Computed values

Crystal  Space group  Case  Method  Remark  Result  experiment
D019 Ti$_{3}$Sn  -  -  BLYP  doubtful: it includes the strain energy of another functional's geometry  formation energy -0.14 eV per atom  -
MgGeN$_{2}$  R$\bar{3}$m  -  SevenNet-l3i5 (machine-learned potential)  -  B$_{0}$ 178 GPa  -
B2 LuMg  -  -  PET-OMAD-S (machine-learned potential)  -  mean atomic volume 24.6 Å^3/atom  volume 25.33 Å³/atom (diffraction)
NbMo$_{2}$Pt  P4$_{2}$/mmc  -  r2SCAN  -  formation energy -0.21 eV per atom  -
anatase TiO$_{2}$  -  under 2.5 GPa  PBEsol  -  (V − V$_{0}$)/V$_{0}$ -1.360 %  -
KH  Fm$\bar{3}$m  using the RbH cell parameters  PBEsol  -  electron effective mass m* 0.52 m_0  -
HfMoSi  P3m1  -  r2SCAN  -  orientation-averaged ρλ product 14.76 10⁻¹⁶ Ω m²; ρλ figure of merit for basal-plane transport 11.83 10⁻¹⁶ Ω m²; ρλ product along [001] 29.28 10⁻¹⁶ Ω m²; ν$_{VRH}$ 0.372; v$_{L}$ (polycrystal) 4.689 km/s; isotropic aggregate V$_{S}$ 2.115 km/s  -
Zn2STe  R3m  -1.5% uniaxial strain along [0001]  LDA  -  hole effective mass (harmonic mean over directions) 0.200 m_0; strain energy per atom 1.591 meV per atom; axial stress under uniaxial loading (tensile positive) -1.451 GPa  -
antifluorite Mg$_{2}$C  -  -  PBE0@PBE  -  theoretical band-gap energy 1.99 eV  -
zincblende ZnTe  -  -  PBE+U  -  electron effective mass m* 0.09 m_0  electron mass 0.116 m_e (magneto-optical)
cubic GaAs  -  -  r2SCAN+rVV10  -  electron effective mass m* 0.05 m_0  electron mass 0.067 m_e (zinc blende, 0 K)
zinc-blende ZnS  F-43m  -  PBEsol  -  ν$_{VRH}$ 0.311; v$_{L}$ (polycrystal) 5.463 km/s; isotropic aggregate V$_{S}$ 2.860 km/s; Debye temperature from elastic wave velocities 356.0 K  Poisson's ratio 0.318 (isotropic average of measured elastic constants), longitudinal speed of sound 5.4 km/s (from the elastic moduli and density), transverse speed of sound 2.78 km/s (from the shear modulus and density), Debye temperature 315 K (cubic, 300 K)
TaNbN  P3m1  -  r2SCAN  -  lowest q = 0 optical phonon frequency ν$_{opt}$ (minus sign if imaginary) 116.8 cm^-1  -
IrS2  P42/mnm  -  r2SCAN  -  mean atomic volume 17.6 Å^3/atom  IrS2 (Pnma): volume 16.54 Å³/atom (diffraction)
PbSb2O6-type SrSb2O6  P-31m  -  LDA  -  theoretical E$_{g}$^dir 3.177 eV  -
CsBr$_{2}$F  P4/mmm  +3% biaxial strain parallel to (001)  AM05  -  mean atomic volume 35.6 Å^3/atom  -